DFT (PBEsol) run on zinc-blende HgSe (F-43m, no. 216), +1.5% isotropic strain within the (001) plane finished: lowest optical phonon at the zone centre (negative if imaginary) = 117.7 cm⁻¹
PET-OMat-S (machine-learned potential) run on V4MoCAs4 (P3m1, no. 156) finished: lowest optical phonon at the zone centre (negative if imaginary) = 80.64 cm⁻¹
PBE+D3(BJ) run on Ga2TeSe (R3m, no. 160), uniaxial [1-100] strain of +2.25% finished: lowest optical phonon at the zone centre (negative if imaginary) = 48.75 cm⁻¹
PET-OMAD-S+D3(BJ) (machine-learned potential) run on Al3Ga3As4Bi2 (Cm, no. 8) finished: lowest optical phonon at the zone centre (negative if imaginary) = 34.10 cm⁻¹
PET-MAD-S 1.6 (machine-learned potential) run on Na3ScF2I4 (I4/mmm, no. 139) finished: lowest optical phonon at the zone centre (negative if imaginary) = -71.94 cm⁻¹
PET-MAD-S 1.6 (machine-learned potential) run on TaS2, two-dimensional structure, isotropic in-plane strain of +1.6% finished: lowest optical phonon at the zone centre (negative if imaginary) = 211.8 cm⁻¹
PBE+D3(BJ) run on 3R-WS2, uniaxial [11-20] strain of +0.8% finished: lowest optical phonon at the zone centre (negative if imaginary) = 294.5 cm⁻¹, mean electronic relative permittivity = 11.83, long-wavelength refractive index (mean over directions) = 3.440 [experimental value: unstrained WS2 (3R, R3m): electronic permittivity 19 (in the basal plane, 298 K, derived from reflectance at 0.83 um); unstrained WS2 (layered, uniaxial, P63/mmc): refractive index 2.44 (at 1550 nm, along c, spectroscopic ellipsometry)]
optB88-vdW run on Li3PS4 (I-42m, no. 121) finished: lowest optical phonon at the zone centre (negative if imaginary) = 93.09 cm⁻¹